{"formula": "rhombohedral Zr3TiN4", "sg": "R-3m, rhombohedral", "case": "Be_i", "xc": "DFT-r2SCAN", "binding energy of one added Be atom [eV]": -2.99, "volume that one added Be atom takes up [Å³]": 8.7, "change of the cell's net moment with one Be atom added [μB]": 0.00}
{"formula": "tetragonal Pd5SnSi(001) surface", "sg": "P4/mmm, tetragonal", "xc": "DFT-r2SCAN", "remark": "on the Pd side of (001), nearest to Pd", "barrier to splitting adsorbed H2S in r2SCAN [eV]": 0.18, "energy of H2S's fragments side by side in r2SCAN [eV]": -1.43, "transition-state energy for splitting H2S in r2SCAN [eV]": -0.481}
{"formula": "hexagonal CsTlO2", "sg": "P6_3/mmc, hexagonal", "xc": "vdW-DF-cx", "density [g/cm³]": 8.50, "energy above competing phases [meV/atom]": -25}
{"formula": "Rh2O3(II)-type Fe2O3(100) surface", "xc": "r2SCAN+U", "ionization energy [eV]": 5.84, "experiment": "Fe2O3 (hematite (alpha, corundum type), R-3c): ionisation energy 6.6 eV (film, photoelectron spectroscopy)"}
{"formula": "orthorhombic Ta2Ge(210) surface", "sg": "Pnma, orthorhombic", "xc": "the study of adsorption in HSE06 (starting from r2SCAN's structures)", "adsorption energy of O by HSE06 [eV]": -2.389}
{"formula": "tetragonal SrAg6Ga2", "sg": "P4/mmm, tetragonal", "xc": "r2SCAN+rVV10", "shear modulus [GPa]": 25, "Young's modulus [GPa]": 68}
{"formula": "rhombohedral NaNiAsO4", "sg": "R-3, rhombohedral", "xc": "DFT-PBEsol", "volume [Å³ per atom]": 13.2}
{"formula": "KSbTeO6", "sg": "Imma", "case": "neutral O vacancy", "xc": "DFT-HSE06", "change of the net moment by a vacancy [μB]": 0.00}
{"formula": "Gd(OH)2Cl", "sg": "P21/m", "xc": "PBEsol ΔSCF, scaled to measurement", "estimated energy of Ce³⁺'s lowest 4f-5d absorption [eV]": 3.93}
{"formula": "CdSiN2", "sg": "Pmc21", "case": "(110) surface", "xc": "DFT-r2SCAN", "surface energy [J/m²]": 1.39}
{"formula": "tetragonal MgHgZn2Se4", "sg": "I-42m, tetragonal", "case": "O_i", "xc": "r2SCAN+rVV10", "binding energy of one added O atom [eV]": 0.51, "volume that one added O atom takes up [Å³]": 7.6, "change of the cell's net moment with one O atom added [μB]": 0.00}
{"formula": "tetragonal CaGa2I6", "sg": "P4_2/m, tetragonal", "xc": "r2SCAN+rVV10", "density [g/cm³]": 4.07, "cohesive energy [eV/atom]": 2.83}
{"formula": "monoclinic Tl2Pb2Te3", "sg": "C2/c, monoclinic", "xc": "DFT-HSE06", "calculated band gap [eV]": 1.11}
{"formula": "BaAl2O4", "sg": "P21/c", "xc": "DFT-r2SCAN", "volume [Å³ per atom]": 14.8, "experiment": "BaAl2O4 (P6322): volume 14.88 Å³/atom (diffraction)"}
{"formula": "monoclinic Al4C2SeS", "sg": "Pc, monoclinic", "xc": "the study of doping limits (r2SCAN, against HSE06's band edges)", "p-type doping limit above the valence-band top [eV]": 1.00, "n-type doping limit below the conduction-band bottom [eV]": 0.19}
{"formula": "orthorhombic Ca2CdP2", "sg": "Cmc2_1, orthorhombic", "xc": "r2SCAN+rVV10", "volume [Å³ per atom]": 23.4, "experiment": "volume 23.95 Å³/atom (296 K, diffraction)"}
{"formula": "trigonal La4Sn2Br3", "sg": "P-3m1, trigonal", "xc": "optB86b-vdW", "formation energy [eV per atom]": -1.32}
{"formula": "CaTiO3", "sg": "R-3", "xc": "DFT-r2SCAN", "formation energy [eV per atom]": -3.41, "experiment": "CaTiO3 (β): formation enthalpy -3.4423 eV/atom (298 K)"}
{"formula": "tetragonal Mg2CdZn2Te5", "sg": "I-4m2, tetragonal", "case": "Ag_Zn", "xc": "r2SCAN+rVV10, against HSE06's band edges", "defect's acceptor level, above the valence-band top [eV]": 0.22, "defect's deepest level, from the nearer band edge [eV]": 0.22}
{"formula": "Ba2CaWO6", "sg": "I4/m", "xc": "DFT-r2SCAN", "calculated band gap [eV]": 3.33, "experiment": "optical gap 3.6 eV (at room temperature, from the onset of optical absorption)"}
{"formula": "Nd2CoGe2", "sg": "C2/m", "xc": "DFT-r2SCAN", "remark": "4f moments left out", "magnetic moment [μB per atom]": 0.15}
{"formula": "trigonal Ti2SnO6", "sg": "P-31m, trigonal", "xc": "DFT-r2SCAN", "formation energy [eV per atom]": -2.79}
{"formula": "Y3MoO6", "sg": "R-3", "xc": "DFT-HSE06", "calculated band gap [eV]": 3.22}
{"formula": "hexagonal ScFeGe", "sg": "P-62m, hexagonal", "xc": "DFT-r2SCAN", "density [g/cm³]": 5.87, "energy above competing phases [meV/atom]": 23, "cohesive energy [eV/atom]": 4.76, "states at Fermi level [per eV per atom]": 0.24}
{"formula": "tetragonal WSi2", "sg": "I4/mmm", "case": "(101) surface", "xc": "DFT-r2SCAN", "work function [eV]": 5.13, "experiment": "WSi2 (I4/mmm): work function 4.7 eV (approximate mid-value of reported values)"}
{"formula": "cubic TaW", "sg": "Fd-3m, cubic", "case": "Mg_i", "xc": "DFT-r2SCAN", "remark": "sensitive to the k-mesh", "binding energy of one added Mg atom [eV]": -8.91, "voltage for one added Mg atom [V]": -4.46}
{"formula": "hexagonal NiNb3Se6", "sg": "P6_322, hexagonal", "xc": "DFT-r2SCAN", "formation energy [eV per atom]": -0.93}
{"formula": "Ca3ScGaSi3O12", "sg": "Ia-3", "xc": "r2SCAN+U (on a learned potential's structures, which DFT didn't relax again where its forces were small, with any size correction from that potential's own relaxations)", "migration barrier for interstitial Cu along the easiest path [eV]": 1.23}
{"formula": "hexagonal Ta2PtC", "sg": "P6_3/mmc, hexagonal", "xc": "DFT-r2SCAN", "volume [Å³ per atom]": 14.2}
{"formula": "Pt2Au3", "sg": "R-3m", "xc": "DFT-r2SCAN", "formation energy [eV per atom]": 0.03}
{"formula": "Ba6Ge2O", "sg": "P21/c", "xc": "HSE06 with spin-orbit coupling", "calculated band gap [eV]": 0.35}
{"formula": "inverse trirutile Cr2WO6", "xc": "DFT-HSE06", "calculated least direct gap [eV]": 3.15, "density [g/cm³]": 6.87, "energy above competing phases [meV/atom]": 0, "experiment": "density 6680 kg/m³"}